DFT results

HSE06@PBE gives W3MoO12 [I4mm] (at 12 GPa) a calculated band gap E_g of 2.0 eV.

In experiments on unstrained HfSe2 (CdI2-type layered hexagonal, P-3m1), the band gap is 1.22 eV (single crystal, 300 K, optical absorption). HSE gives CdI2-type HfSe₂ (biaxial ε_∥ = -3%, (0001) plane) (remark: doubtful: the step to a band edge, which was taken from another method's bands, may not hold here) a calculated band gap E_g of 0.4 eV.

PBE0@PBE gives an atomically thin sheet of SnMgO₂ a calculated band gap E_g of 3.7 eV.

rev-vdW-DF2 predicts that an atomically thin sheet of PtPdS₄ (under an in-plane biaxial strain of -1.5%) has a calculated band gap E_g of 1.2 eV.

optB88-vdW gives SnReS₃Se [P3m1] a calculated band gap E_g of 0.0 eV.

In the lab, unstrained Si3N4 (amorphous) shows a band gap of 5.0 eV (stoichiometric). HSE06@PBE gives β-Si3N4 [P63/m] (-2.25% biaxial strain in the (10-10) plane) a calculated band gap E_g of 5.9 eV.

HSE06@PBE predicts that SnGeSi₂O₈ [Pm] (under biaxial strain of +2% in the (010) plane, other dimensions fixed) has a calculated band gap E_g of 3.4 eV.

r²SCAN+rVV10 predicts that GeBiSbS₄ [R3m] (using the GeBiSbSe₄ cell parameters) has a calculated band gap E_g of 0.0 eV.

MS2 predicts that Sr₂PtSeO₆ [I4/m] has a calculated band gap E_g of 0.4 eV.

mBJ gives ordered CdTe₀.₅Se₀.₅ [P-4m2] (biaxial ε_∥ = -3.6%, (110) plane) a calculated band gap E_g of 1.6 eV.

As measured, NaBiS2 (alloy, Fm-3m) has a band gap of 1.4 eV (nanostructure, optical absorption). HSE06@PBE gives NaBiS₂ [R-3m] (under biaxial strain of -1.5% in the (0001) plane, other dimensions fixed) a calculated band gap E_g of 2.2 eV.

PBE+U predicts that CaSrTi₂O₆ [P4mm] has a calculated band gap E_g of 2.2 eV.

HSE06@PBE gives SnGe₅S₆ [Pm] (remark: doubtful: the step to a band edge, which was taken from another method's bands, may not hold here) a calculated band gap E_g of 0.5 eV.

Experimentally, GeSe2 (amorphous) has an optical gap of 2.1 eV (298 K). PBE0@PBE gives GeSe₂ [I-42d] a calculated band gap E_g of 3.2 eV.

GGA-PBEsol predicts that Hf2NbCr2C5 [R3m] (no spin) has a calculated band gap E_g of 0.0 eV.

HSEsol predicts that InAsNi2O6 [R3] (on the lattice of InSbNi2O6) has a calculated band gap E_g of 2.2 eV.